- tetragonal Sr₂ZnN₂ in I4/mmm, (001) biaxial strain, ε = +2.25%: vdW-DF-C09 electron band mass 0.32 m0
- trigonal AgCuSn₂ in P-3m1: DFT (r2SCAN) lowest zone-center optical phonon frequency (negative if imaginary) 89.36 cm⁻¹
- bct In: DFT (r2SCAN) density of states within about 0.2 eV of the Fermi energy 0.424 states/eV per atom, average Fermi velocity 15.78 10⁵ m/s
- tetragonal B₂AsSb in P-4m2, external pressure of 4 GPa: DFT (r2SCAN) computed band gap Eg 0.9 eV
- ZnTe: DFT (PBE) atomic volume 29 Å^3/atom [experiment: volume 28.08 Å³/atom (diffraction)]
- zinc-blende BP in F-43m: PBE+D3(BJ) electron band mass 0.31 m0 [experiment: electron mass 0.67 m_e (zincblende, 300 K)]
- rock-salt SrS in Fm-3m: DFT (PBEsol) lattice parameter a 5.968 angstrom, crystal density 3.740 g/cm3, mean nearest-neighbour distance 2.984 angstrom [experiment: a = 6.015 Å, density 3.7 g/cm³ (cubic, 288 K)]
- Pb2TeSe in P4/mmm: DFT (PBEsol) Voigt–Reuss–Hill shear modulus 27.81 GPa, Hill Young's modulus EH 70.24 GPa, highest Gamma-point phonon wavenumber of the calculated cell 101.1 cm⁻¹, polycrystalline Poisson's ratio ν (Hill average) 0.263, polycrystalline longitudinal elastic wave velocity vl 3.223 km/s, speed of sound (shear waves, polycrystal) 1.829 km/s